Calculated properties

- CoNiO2 in R-3m, +2.4% biaxial strain in the (11-20) plane: DFT (PBE) unit-cell edge length a 2.946 Å, cell length c 15.51 Å, density 6.565 g/cm³, ⟨dNN⟩ 2.100 Å, distance from cobalt to the closest atom in its first coordination shell 2.109 Å, longest center-to-vertex distance in the Co coordination polyhedron 2.188 Å
- Cd6S3Se2Te in P31m, -3% uniaxial strain along [1-100]: PET-OMAD-S (machine-learned potential) V/N 27.0 Å³/atom
- InGaAl2Sb4 in P-42m: DFT (PBE) lowest optical-branch frequency at the BZ center (negative for an imaginary mode) 44.87 1/cm
- ZnTe: PET-MAD-S 1.6 (machine-learned potential) V/N 28.5 Å³/atom [measured: volume = 28.22 Å³/atom (diffraction)]
- NbSi in Cmmm: DFT (PBEsol) electronic density of states near the Fermi level (within about 0.2 eV) 0.516 states/eV per atom
- VMo3P4 in Pmm2: DFT-LDA electronic density of states near the Fermi level (within about 0.2 eV) 0.555 states/eV per atom
- Li4Sr in P63/mmc: DFT (PBEsol) electronic density of states near the Fermi level (within about 0.4 eV) 0.640 states/eV per atom
- Sc3GaO6 in R3, +3% biaxial strain in the (11-20) plane, other dimensions held: DFT (PBEsol) calculated minimum vertical band gap 4.139 eV
- Ni3Cu3Sn2 in Pmm2, +1% biaxial strain in the (001) plane: DFT (PBEsol) V/N 13.3 Å³/atom
- TiSi2C3 in P3m1, +2% uniaxial strain along [0001]: DFT (PBE) unit-cell edge length a 3.154 Å, cell length c 16.05 Å, density 3.363 g/cm³, ⟨dNN⟩ 1.936 Å, distance from carbon to the closest atom in its first coordination shell 1.895 Å, longest center-to-vertex distance in the C coordination polyhedron 2.127 Å
- As2Se3 in R-3m: PBE+D3(BJ) (remark: without LO-TO splitting) highest optical phonon frequency at Γ 251 1/cm
- inverse perovskite Ba3PbO in Pm-3m: DFT-LDA formation enthalpy -1.60 eV atom⁻¹
- SbB3N4 in Pmm2: PBE+rVV10L calculated bandgap energy 0.00 eV
- Ti3N2O3 in Cmc21, +2.4% biaxial strain in the (001) plane: PET-OMat-S (machine-learned potential) V/N 12.1 Å³/atom
- K4PCl in P-6m2: optB86b-vdW calculated bandgap energy 0.32 eV
- Sr2ZrSnO6 in I4/m, -0.75% biaxial strain in the (001) plane: r2SCAN meta-GGA elastic strain energy 1.597 meV per atom, mean in-plane stress σ∥ (positive = tensile) -2.262 GPa